Calculated properties

LaTaN2O (space group Fmmm), (110) surface, 8.4 Å film by WC (remark: doubtful: it includes the strain energy of another functional's geometry) -> surface energy σ 1.46 J m-2
ScAl2InN4 (space group Cm) by revTPSS -> calculated band gap Eg 2.21 eV
cubic LiRuGa2 (space group Fm-3m) by MACE-MPA-0 (machine-learned potential) -> V/N 13.7 A^3/atom; vs measured: volume 14.03 Å³/atom (diffraction)
face-centered cubic Au by r²SCAN -> DOS near EF (about ±0.4 eV) 0.295 states/eV per atom, direction-averaged ωp 9.035 eV, directionally averaged resistivity–mean free path product 8.630 10⁻¹⁶ Ω m²; vs measured: plasma energy 8.7 eV
(11-20)-oriented hexagonal ZnTe surface (space group P6_3mc), thickness t = 8.5 Å by PET-OMAD-S (machine-learned potential) -> surface energy σ 0.28 J m-2; vs measured: ZnTe (F-43m): surface energy 0.56 J/m² ((110) face, fracture energy, fracture experiments)
trigonal ordered In0.75Ga0.25N (space group P3m1) by HSE -> calculated width of the largest electronic gap close to EF 0.898 eV, calculated gap between the highest occupied and lowest unoccupied levels 0.898 eV
(010)-oriented orthorhombic ordered Zr0.25Ti0.75O2 surface (space group Cmmm), thickness t = 10.0 Å by GGA-PBE -> calculated minimum direct band gap 1.546 eV
rhombohedral SnBiSbTe4 (space group R3m) by r2SCAN+rVV10 -> conduction-band effective mass 0.14 m0
ZrTiSi4 (space group F222), (110) surface, 4.3 Å film by GGA-PBE -> mean nearest-neighbour (NN) spacing 2.479 Å, film thickness (nucleus to nucleus) 3.061 Å, shortest interatomic distance d_min 2.403 Å
(11-20)-oriented rhombohedral PbMgSe2 surface (space group R-3m), thickness t = 6.1 Å by WC -> conduction band minimum below the vacuum level 4.26 eV
trigonal ordered Mg0.5Cd0.5S (space group P3m1), V(Mg) (q = 0) defect, 36-site supercell by r²SCAN -> mean outward relaxation of the nearest neighbours around the defect 0.066 Å, largest displacement magnitude among host-lattice atoms 0.132 Å
GeSi5N8 (space group Pm), neutral Si vacancy (site 2 of 5), 28-atom cell, from the pure elements by SevenNet-l3i5+D3(BJ) (machine-learned potential) -> formation enthalpy 11.36 eV
rhombohedral Li2TaSbO6 (space group R-3) by HSE06@PBE -> calculated minimum direct band gap 5.321 eV
AgReO4 (space group I41/a), neutral Cu interstitial, 24-atom cell, from the pure elements by LAK (remark: doubtful: it includes the strain energy of another functional's geometry) -> formation enthalpy 2.04 eV
SnGe2SeTe2 (space group P3m1), neutral Te-on-Ge antisite (next to 6 Te), 24-atom cell by PW91 (remark: doubtful: the moment doesn't fit the electron count, so bands are partly filled on this k-mesh) -> net spin magnetization integrated over the cell 1.665 Bohr magnetons, maximum spin magnetic moment on a single atom 0.271 Bohr magnetons
brucite-type H2NiO2, atomically thin sheet, 3-layer by rev-vdW-DF2 -> orientationally averaged effective hole mass (harmonic average) 1.131 m0, maximum spin magnetic moment on a single atom 1.587 Bohr magnetons